First-principles data

- hexagonal-diamond Ge, +1.2% biaxial strain in the (11-20) plane: SevenNet-l3i5 (machine-learned potential) (remark: without LO-TO splitting) highest zone-center phonon 219 cm-1 [observed: unstrained Ge (4-layer polytype, P63/mmc): highest zone-centre phonon 299 cm⁻¹ (powder, Raman)]
- Ga2AlNAs2 (P3m1), on the lattice of In2AlNAs2: HSE06 hybrid DFT (remark: without LO-TO splitting) highest zone-center phonon 530 cm-1
- InNbO4 (C2/m): DFT (PBEsol) (remark: without LO-TO splitting) highest zone-center phonon 882 cm-1 [observed: InNbO4 (P2/c): highest zone-centre phonon 817 cm⁻¹ (powder, Raman spectroscopy)]
- ZnPt3CaSr (#160), at 5 GPa: r2SCAN meta-GGA (remark: without LO-TO splitting) highest zone-center phonon 242 cm-1
- β-BeO, -2% uniaxial strain along [110]: r2SCAN meta-GGA (remark: without LO-TO splitting) highest zone-center phonon 1001 cm-1 [observed: unstrained BeO (bromellite, P63mc): highest zone-centre phonon 1097 cm⁻¹ (Raman)]
- MgCN2 (#62), at 3 GPa: r2SCAN meta-GGA (remark: without LO-TO splitting) highest zone-center phonon 2189 cm-1
- GaIr3 (#123): SevenNet-l3i5 (machine-learned potential) (remark: without LO-TO splitting) highest zone-center phonon 231 cm-1
- Sr4Zn (Pm-3m): HSE06 hybrid DFT (remark: without LO-TO splitting) highest zone-center phonon 146 cm-1
- GaZnZr2 (#123): MACE-MPA-0 (machine-learned potential) (remark: without LO-TO splitting) highest zone-center phonon 186 cm-1
- Ta2V3 (Fmmm): r2SCAN meta-GGA (remark: without LO-TO splitting) highest zone-center phonon 250 cm-1
- Bi2Sr3 (#164): HSE12s (remark: without LO-TO splitting) highest zone-center phonon 121 cm-1
- Ca4As2HI (R-3m): PBEsol+D3 (remark: without LO-TO splitting) highest zone-center phonon 683 cm-1
- Pb2Zn5S5Te2 (R3m), on the lattice of Cd2Zn5S5Te2: r2SCAN meta-GGA (remark: without LO-TO splitting) highest zone-center phonon 375 cm-1
- Zn5Ag (P4/mmm): DFT (PBEsol) (remark: without LO-TO splitting) highest zone-center phonon 183 cm-1
- fluorite-type In2Au, -0.5% biaxial strain in the (110) plane: MACE-MPA-0 (machine-learned potential) (remark: without LO-TO splitting) highest zone-center phonon 110 cm-1
- SnGa2MgN4 (#121): PET-OMAD-S+D3(BJ) (machine-learned potential) (remark: without LO-TO splitting) highest zone-center phonon 657 cm-1